Lattice constant c, by material and method

C14 SrMg2 (P63/mmc)
- calculated, DFT-PBE: 10.25 Å
- calculated, DFT-PBEsol: 10.23 Å
- lab: 10.47 Å (C14 (MgZn2 type))
- lab: 10.473 Å (C14)

K2MgF4 (I4/mmm)
- calculated, DFT-r2SCAN: 13.12 Å
- calculated, DFT-PBE: 13.33 Å
- calculated, DFT-PBEsol: 13.1 Å
- lab: 13.179 Å (K2NiF4 type)

beta-Mg3As2
- calculated, DFT-PBEsol: 6.683 Å
- calculated, DFT-r2SCAN: 6.727 Å
- calculated, DFT-PBE: 6.759 Å
- lab: 6.738 Å (hexagonal high-temperature modification)

5H-BaVO3
- calculated, DFT-r2SCAN: 11.35 Å
- lab: 11.463 Å (5-layer polytype, powder, Guinier XRD)